Computed values

When a two-dimensional crystal of Pt2Se10Ta2Ti (space group #8) (1L) is calculated with r2SCAN+D3(BJ), the electronic DOS in a window of about ±0.2 eV centered on the Fermi energy is 0.282 states/eV per atom.
When Co8Sn(101) (space group #139) (t_film = 9.7 Å) is calculated with GGA-PBEsol, the electronic DOS in a window of about ±0.2 eV centered on the Fermi energy is 1.046 states/eV per atom, the spin polarisation in the vicinity of the Fermi level is -62.58 % and the largest atomic spin magnetic moment is 1.789 Bohr magnetons.
When CoGa2Al6 (space group Immm) is calculated with r²SCAN, the electronic DOS in a window of about ±0.2 eV centered on the Fermi energy is 0.225 states/eV per atom.
When a sheet of TaMoS3Te (space group P2/m) (1 layer) is calculated with HSE06, the electronic DOS in a window of about ±0.2 eV centered on the Fermi energy is 0.361 states/eV per atom.
We ran GGA-PBEsol on AgAu3Cu2(110) (space group #123) (t_film = 8.0 Å) (remark: doubtful) and found that its electronic DOS in a window of about ±0.2 eV centered on the Fermi energy is 0.366 states/eV per atom.
We ran r²SCAN on Cu2PdPt(110) (space group #225) (t_film = 8.4 Å) (remark: doubtful) and found that its electronic DOS in a window of about ±0.2 eV centered on the Fermi energy is 1.354 states/eV per atom.
When MoSc2Si2(100) (space group #127) (t_film = 10.0 Å) is calculated with GGA-PBEsol, the electronic DOS in a window of about ±0.2 eV centered on the Fermi energy is 0.810 states/eV per atom.
When BaGa2InZn (space group #44) is calculated with mBEEF, the electronic DOS in a window of about ±0.2 eV centered on the Fermi energy is 0.368 states/eV per atom.
When ordered Hf0.5Ti0.5Ag (space group #99) is calculated with rev-vdW-DF2, the electronic DOS in a window of about ±0.2 eV centered on the Fermi energy is 0.586 states/eV per atom and the average band velocity magnitude at E_F is 4.028 10⁵ m/s.
We ran r²SCAN on BaLi2Mg2Si2 (space group #166) and found that its electronic DOS in a window of about ±0.2 eV centered on the Fermi energy is 0.076 states/eV per atom.
When LaMgPd2(10-10) (space group #166) (t_film = 7.8 Å) is calculated with GGA-PBEsol, the electronic DOS in a window of about ±0.2 eV centered on the Fermi energy is 0.508 states/eV per atom.
When rock-salt InSe(001) (t_film = 14.5 Å) is calculated with HSE12s, the electronic DOS in a window of about ±0.2 eV centered on the Fermi energy is 0.378 states/eV per atom.
When AgCoY2 (space group #123) is calculated with HSE06, the electronic DOS in a window of about ±0.2 eV centered on the Fermi energy is 0.513 states/eV per atom, the spin polarisation in the vicinity of the Fermi level is 11.32 % and the largest atomic spin magnetic moment is 1.627 Bohr magnetons.
We ran r²SCAN on AgCu(110) (space group #123) (t_film = 8.2 Å) (remark: doubtful) and found that its electronic DOS in a window of about ±0.2 eV centered on the Fermi energy is 0.319 states/eV per atom.
When ordered RhZn2Ge0.5Si0.5(11-20) (space group #187) (t_film = 8.1 Å) is calculated with r2SCAN+SOC (remark: doubtful: the cells may differ in a second way, such as a distortion that only some of them made, so their differences needn't come from the stated change), the electronic DOS in a window of about ±0.2 eV centered on the Fermi energy is 0.259 states/eV per atom.
When Heusler-type Mn3Si is calculated with LDA, the electronic DOS in a window of about ±0.2 eV centered on the Fermi energy is 1.248 states/eV per atom, the average band velocity magnitude at E_F is 1.669 10⁵ m/s, the spin polarisation in the vicinity of the Fermi level is 51.84 % and the largest atomic spin magnetic moment is 1.803 Bohr magnetons. When it is measured, the ordered moment is 1.7 μB (DO3, for Mn, B site, neutron diffraction).
When D03 Fe3Ge is calculated with LDA, the electronic DOS in a window of about ±0.2 eV centered on the Fermi energy is 0.860 states/eV per atom, the average band velocity magnitude at E_F is 2.504 10⁵ m/s, the spin polarisation in the vicinity of the Fermi level is -22.53 % and the largest atomic spin magnetic moment is 2.521 Bohr magnetons. Experimentally, Fe3Ge (Pm-3m) has an ordered moment of 2.2 μB (for Fe, by magnetisation measurements).
When a (100) film of Mn5Ge (about 7 Å thick) is calculated with r²SCAN, the electronic DOS in a window of about ±0.2 eV centered on the Fermi energy is 1.014 states/eV per atom, the spin polarisation in the vicinity of the Fermi level is -17.96 % and the largest atomic spin magnetic moment is 3.848 Bohr magnetons.
When Co2SnU2(100) (space group #127) (t_film = 10.8 Å) is calculated with r²SCAN (remark: doubtful), the electronic DOS in a window of about ±0.2 eV centered on the Fermi energy is 1.222 states/eV per atom, the spin polarisation in the vicinity of the Fermi level is 44.95 % and the largest atomic spin magnetic moment is 2.522 Bohr magnetons.
We ran HISS on CrNi2(001) (space group #139) (t_film = 16.0 Å) and found that its electronic DOS in a window of about ±0.2 eV centered on the Fermi energy is 0.621 states/eV per atom.
When a (11-20) film of BaSrCuGe (about 9 Å thick (on the ordered crystal's own axes), with La for the outermost Ba) is calculated with GGA-PBEsol, the electronic DOS in a window of about ±0.2 eV centered on the Fermi energy is 0.903 states/eV per atom, the spin polarisation in the vicinity of the Fermi level is 2.03 % and the largest atomic spin magnetic moment is 0.031 Bohr magnetons.
When a (10-10) surface slab of RhYZn (~12 Å thick, indexed on the ordered crystal's axes, outermost Rh replaced by Co) is calculated with GGA-PBEsol, the electronic DOS in a window of about ±0.2 eV centered on the Fermi energy is 0.491 states/eV per atom.
We ran HSEsol on GeRh2Zn(110) (space group #123) (t_film = 8.5 Å) (remark: doubtful) and found that its electronic DOS in a window of about ±0.2 eV centered on the Fermi energy is 0.314 states/eV per atom.
When a two-dimensional crystal of Se8TaZr3 (space group #12) (layer count 2) is calculated with rVV10, the electronic DOS in a window of about ±0.2 eV centered on the Fermi energy is 0.333 states/eV per atom.
We ran GGA-PBEsol on Ge4NiPd2 (space group #166) and found that its electronic DOS in a window of about ±0.2 eV centered on the Fermi energy is 0.390 states/eV per atom, its arithmetic mean of the Voigt and Reuss shear moduli is 36.86 GPa, its polycrystalline Young's modulus (Hill) is 101.0 GPa, its elastic stiffness c11 is 163.4 GPa, its elastic stiffness c12 is 115.1 GPa and its elastic stiffness c13 is 95.26 GPa.
When a (001) surface slab of CoTi2 (around 10 Å thick, {100} surface in the parent cubic setting, substitutional Zr on the outermost Ti sites) is calculated with HSE12s, the electronic DOS in a window of about ±0.2 eV centered on the Fermi energy is 0.501 states/eV per atom, the spin polarisation in the vicinity of the Fermi level is 32.33 % and the largest atomic spin magnetic moment is 1.836 Bohr magnetons.
We ran HSE03 on the (11-20) surface of HfCu2 (space group P6/mmm) (8.4 Å film) (remark: doubtful) and found that its electronic DOS in a window of about ±0.2 eV centered on the Fermi energy is 0.607 states/eV per atom.
When the (110) surface of ZnGa4Al5 (space group P2/m) (6.1 Å film) is calculated with LDA (remark: doubtful), the electronic DOS in a window of about ±0.2 eV centered on the Fermi energy is 0.402 states/eV per atom.
We ran HISS on a (100) film of Ru2Co3 (about 11 Å thick ({211} on the underlying cubic axes), with Cu for the outermost Ru) and found that its electronic DOS in a window of about ±0.2 eV centered on the Fermi energy is 0.326 states/eV per atom, its spin polarisation in the vicinity of the Fermi level is -29.24 % and its largest atomic spin magnetic moment is 2.296 Bohr magnetons.
When CaCo2PSi(100) (space group #107) (t_film = 7.6 Å) is calculated with LDA, the electronic DOS in a window of about ±0.2 eV centered on the Fermi energy is 0.771 states/eV per atom.
When MgN6Ti5(010) (space group #12) (t_film = 4.5 Å) is calculated with GGA-PBEsol (remark: doubtful), the electronic DOS in a window of about ±0.2 eV centered on the Fermi energy is 0.326 states/eV per atom.
When MoTa6W5(010) (space group #71) (t_film = 20.4 Å) is calculated with r²SCAN, the electronic DOS in a window of about ±0.2 eV centered on the Fermi energy is 0.766 states/eV per atom.